When Cd4SSe3 [R3m, rhombohedral] is calculated with PET-OMat-S (machine-learned potential), the mean atomic volume is 29 Å³/atom. When fluorite-type germanium dioxide is calculated with MS2 (remark: doubtful: it includes the strain energy of another functional's geometry), the formation energy from the elements is -1.0 eV per atom. When GeO2 (phase not stated) is measured, the formation enthalpy is -580 kJ/mol (298 K). When In2PAs [P3m1, trigonal] is calculated with DFT (PBE), the mean atomic volume is 28 Å³/atom. When RuHfPb2O6 [P4/mmm, tetragonal] is calculated with AM05, the magnetic moment is 0.2 μB per atom. We ran DFT (PBEsol) on ScGaAl2N4 [P3m1] (+0.75% biaxial strain in the (0001) plane) and found that its unit cell dimension a is 3.238 Å, its cell parameter along the c axis is 10.32 Å, its density is 3.982 g cm⁻³, its mean nearest-neighbour (NN) spacing is 1.931 Å, its minimum first-shell coordination distance d_min of Ga is 1.964 Å and its longest Ga–X distance (X = first-shell neighbor) is 1.971 Å. When Pt2Co3W5 [P4/mmm, tetragonal] ([001], [100] shear strain component = +4.5%) is calculated with revPBE, the density of electronic states g(E) within roughly 0.2 eV on either side of the Fermi level is 0.670 states/eV per atom. We ran PW91 on Nb2CN [Imma] and found that its density of electronic states g(E) within roughly 0.4 eV on either side of the Fermi level is 0.440 states/eV per atom. We ran DFT (PBEsol) on fergusonite lanthanum niobate (biaxial ε∥ = -0.5%, (010) plane) and found that its mean atomic volume is 14 Å³/atom. In the lab, unstrained LaNbO4 (C2/c) shows a volume of 13.85 Å³/atom (diffraction). When molybdenum phosphide [P-6m2, hexagonal] (biaxial ε∥ = +2%, (0001) plane) is calculated with DFT (PBE), the density of electronic states g(E) within roughly 0.2 eV on either side of the Fermi level is 0.475 states/eV per atom, the mean Fermi velocity ⟨vF⟩ is 5.313 10⁵ m/s, the energy relative to the unstrained structure is 12.68 meV per atom and the average in-plane stress (tensile positive) is 6.842 GPa. When Sc2GaN3 [P-6m2] (P3m1 order with 33% unlike pairs) is calculated with DFT (PBEsol), the formation energy from the elements is -1.4 eV per atom. We ran PET-OMat-S (machine-learned potential) on ScTaPd2Pb2 [R3m] and found that its formation energy from the elements is -0.3 eV per atom. We ran MACE-MPA-0 (machine-learned potential) on SnGe5 [Imm2, orthorhombic] (biaxial ε∥ = +2.4%, (100) plane) and found that its mean atomic volume is 26 Å³/atom.